First-principles data

[PET-OMat-S+D3(BJ) (machine-learned potential)] SbGaSSe2 (No. 160): shear modulus (Hill average) = 14.97 GPa, Young's modulus (Hill average) = 39.21 GPa, elastic constant C11 = 72.90 GPa, elastic constant C12 = 26.79 GPa, elastic constant C13 = 17.48 GPa, elastic constant C33 = 48.71 GPa
[rVV10] BiAlO3 (No. 148), on the lattice of BiGaO3 (remark: doubtful: it relaxed to a cell whose proportions differ from the given one's by over 8%; without LO-TO splitting): highest zone-center phonon frequency = 635 cm-1
[G0W0+BSE] Ca2MgO3 (No. 71): binding energy of the lowest direct exciton = 0.650 eV, refractive index at 589 nm with excitons = 1.868
[BEEF-vdW] AgCuAl2Se4 (No. 121): volume = 24 Å³/atom
[GGA-PBEsol] LiLaNBr (No. 160): elastic Debye temperature = 213.6 K
[GGA-PBEsol] NbWRu6Si4 (I4/mmm), +0.5% uniaxial strain along [001]: mean transverse strain = -0.153 %
[PET-OMAD-S (machine-learned potential)] CuGaS2 (No. 9): bulk modulus = 83 GPa; vs experiment: CuGaS2 (chalcopyrite, I-42d): bulk modulus = 96 GPa
[HSE] In4Al2NSbAs4 (No. 6), +1% uniaxial strain along [100]: energy relative to the unstrained cell = 0.690 meV/atom, uniaxial stress, positive in tension = 0.849 GPa
[CAM-B3LYP] tetragonal scheelite BiVO4 (remark: without LO-TO splitting): highest zone-center phonon frequency = 877 cm-1; vs experiment: BiVO4 (monoclinic scheelite (clinobisvanite), C2/c): highest zone-centre phonon = 826 cm⁻¹ (powder, Raman spectroscopy)
[PET-OMAD-S (machine-learned potential)] Mg3BN3 (No. 123), +1% uniaxial strain along [001]: volume = 11 Å³/atom; vs experiment: unstrained Mg3BN3 (P63/mmc): volume = 12.46 Å³/atom (diffraction)
[HSE06+D3(BJ)] HfTeSe2S2 (No. 2): formation energy = -0.8 eV/atom
[r²SCAN] MgZn3S4 (P-43m), -3% biaxial strain in the (001) plane: computed smallest direct gap = 2.966 eV; vs experiment: Zn0.75Mg0.25S (alloy, P63mc): band gap = 3.95 eV (film, 300 K, optical transmission)
[GGA-PBEsol] PbCrF6 (No. 148) (remark: without LO-TO splitting): highest zone-center phonon frequency = 580 cm-1
[WC] MoPt2-type VPt2, +2% biaxial strain in the (001) plane, other dimensions held: density of states within about 0.2 eV of the Fermi level = 0.759 states/eV per atom, mean Fermi velocity = 4.270 10⁵ m/s
[LDA] Ti5WAu2 (No. 115): density of states within about 0.2 eV of the Fermi level = 0.731 states/eV per atom
[GGA-PBEsol] Zn2Hg2SSeTe2 (No. 42): transverse speed of sound in a polycrystal = 1.653 km/s, elastic Debye temperature = 183.7 K
[MACE-MPA-0 (machine-learned potential)] WTiSiC3 (No. 156): volume = 12 Å³/atom
[SOGGA] TiSiO4 (No. 109): volume = 9 Å³/atom
[GGA-PBEsol] Ir2CoAl3 (No. 164): formation energy = -0.8 eV/atom
[r²SCAN] Ni2Cu3Al2 (No. 12): density = 7.331 g/cm³, mean distance to the nearest neighbour = 2.481 Å, lattice constant a = 8.315 Å, lattice constant b = 3.373 Å, lattice constant c = 5.897 Å, β of the conventional cell = 97.40 °
[PET-OMAD-S (machine-learned potential)] CdCN2 (No. 166): volume = 13 Å³/atom; vs experiment: volume = 13.10 Å³/atom (diffraction)
[SevenNet-0 (machine-learned potential)] Li2SnF6 (No. 162): formation energy = -2.7 eV/atom
[LDA] Ti2MoNbC4 (No. 99): density of states within about 0.2 eV of the Fermi level = 0.366 states/eV per atom
[MACE-MPA-0 (machine-learned potential)] CsAcSe2 (No. 194), +1.6% biaxial strain in the (11-20) plane: volume = 41 Å³/atom